Calculated properties

Formula	Space group	System	Method	Remark	Result	observed
monoclinic Hf3CoGa3	C2/m, no. 12	(1 0 0)-oriented surface, t_film = 9.3 Å	r²SCAN+rVV10	-	specific surface energy 2.27 J/m²	-
orthorhombic V3W2Mo3	Immm, no. 71	-	LDA	doubtful: it includes the strain energy of another functional's geometry	enthalpy of formation -0.11 eV/atom	-
cubic ZrTaCo4	F-43m, no. 216	cobalt-site iridium, 1-in-16 replacement	PBEsol	-	energy of substitution -0.51 eV	-
trigonal Ti2C	P-3m1, no. 164	neutral carbon vacancy defect, in the titanium-rich limit, using a cell of 27 atoms	HSE06	doubtful: it includes the strain energy of another functional's geometry	defect formation energy 0.69 eV	-
tetragonal Ti2Ga3	P4/m, no. 83	(1 0 0)-oriented surface, t_film = 15.5 Å	HSE06	-	work function 4.14 eV	-
Pb3Sn2Se2Te3	R3m	-	LDA	doubtful: it includes the strain energy of another functional's geometry	enthalpy of formation -0.35 eV/atom	-
trigonal Ru7Rh2Ni	P3m1, no. 156	ruthenium-site cobalt (site 5 of 7), doped with 3.57% cobalt	PBEsol	-	density of states within about 0.4 eV of the Fermi energy 1.047 states/eV per atom	-
Cd2Hg2SeTe3	Pmm2	Cu substituting for Hg, 1 in 8	r2SCAN	-	energy of substitution 0.50 eV	-
trigonal InAl5N5As	P3m1, no. 156	-	TM	-	density of states within about 0.4 eV of the Fermi energy 0.116 states/eV per atom	-
tetragonal Mo3Cr4	I4/mmm, no. 139	(1 1 0)-oriented surface, t_film = 6.3 Å	r2SCAN	-	density of states within about 0.2 eV of the Fermi energy 0.899 states/eV per atom	-
orthorhombic Au2GaSn2	Cmc2_1, no. 36	gallium-site indium, 1-in-6 replacement	MACE-MPA-0 (machine-learned potential)	-	energy of substitution 0.12 eV	-
Ag3Zn4Al2	C2/m	neutral Ag vacancy (next to 2 Ag, 4 Al and 6 Zn), 36-atom cell, from the pure elements	r2SCAN	-	defect formation energy 0.51 eV	-
rhombohedral Mn3Fe5	R-3m, no. 166	(11-20)-oriented surface, t_film = 4.8 Å	PBEsol	doubtful	specific surface energy 3.27 J/m²	-
monoclinic La2Ti2O7	C2/m, no. 12	(1 1 0)-oriented surface, t_film = 11.6 Å	r²SCAN+rVV10	-	specific surface energy 0.96 J/m²	-
tetragonal CoPdNi2	I-4m2, no. 119	(1 0 0)-oriented surface, t_film = 5.4 Å	rMS-RPBEl	-	maximum spin magnetic moment on a single atom 2.134 μ_B	-
durangite (NaAlAsO4F)	-	-	SevenNet-l3i5+D3(BJ) (machine-learned potential)	-	atomic volume 11.3 Å3/atom	volume = 10.93 Å³/atom (diffraction)